Calculated properties

## CGe₂Si₂Zr in P3m1
r2SCAN results
remark: doubtful: it includes the strain energy of another functional's geometry
energy of formation: 0.19 eV per atom

## Al₄B₃P₇ in Cm, +1% biaxial strain in (001), no Poisson relaxation
PBE results
energy relative to the unstrained cell: 2.466 meV/atom
mean in-plane stress, positive in tension: 2.405 GPa

## AuGaScY in P-43m
PBEsol results
density: 8.117 g/cm³
mean distance to the nearest neighbour: 2.953 Å
lattice constant a: 6.895 Å

## SnTi₂Zn in Pmmm
PBE results
density of states within about 0.2 eV of the Fermi level: 0.759 states/eV per atom
mean Fermi velocity: 3.246 10⁵ m/s
shear modulus (Hill average): 57.30 GPa
Young's modulus (Hill average): 145.7 GPa
Poisson's ratio (Hill average): 0.272
longitudinal speed of sound in a polycrystal: 5.255 km/s

## CSiZr₂ in Pmmn
r2SCAN results
density of states within about 0.2 eV of the Fermi level: 0.226 states/eV per atom

## CoNiSi₄ in P4/mmm, (001) plane strained biaxially by -3.6%
GFN1-xTB (tight binding) results
volume: 14.2 Å³ per atom

## Ta2O5 in Cmmm
HSE06@PBE results
calculated smallest direct gap: 4.596 eV
experiment: Ta2O5 (Amm2): band gap = 4.0 eV (powder, diffuse reflectance)

## FeO₂Sr in P4/mmm, (001) plane strained biaxially by +2.4%
r2SCAN results
density of states within about 0.2 eV of the Fermi level: 0.268 states/eV per atom
mean Fermi velocity: 3.495 10⁵ m/s
spin polarisation near the Fermi level: -61.04 %
largest spin moment on one atom: 3.363 μB
experiment: FeO2Sr (P4/mmm): ordered moment = 3.6 μB (for Fe, at 10 K, by neutron diffraction, on a powder)

## Nb₃Se₆Ta in Pm, (001) plane strained biaxially by -1%
PBEsol results
volume: 19.2 Å³ per atom

## MoO₆W in Amm2
HSE03 results
calculated band gap: 0.92 eV

## Rb in Im-3m
r2SCAN results
bulk modulus: 3 GPa
experiment: bulk modulus = 2.5 GPa (bcc)

## LiHf5 in P-62m
SevenNet-0 (machine-learned potential) results
elastic constant C44: 17.32 GPa
Poisson's ratio (Hill average): 0.423
longitudinal speed of sound in a polycrystal: 3.090 km/s
transverse speed of sound in a polycrystal: 1.125 km/s
elastic Debye temperature: 137.8 K

## CaCuOTe in Pmmm
MACE-MPA-0 (machine-learned potential) results
volume: 23.1 Å³ per atom

## Ge₂IrNi in Pmc2₁
r2SCAN results
remark: doubtful: it includes the strain energy of another functional's geometry
energy of formation: -0.30 eV per atom

## copper gallium selenide in Cm
LDA results
energy relative to the I-42d order: 65.69 meV/atom

## silver(I) chloride in P6₃mc
WC results
energy relative to the rocksalt structure: 21.93 meV/atom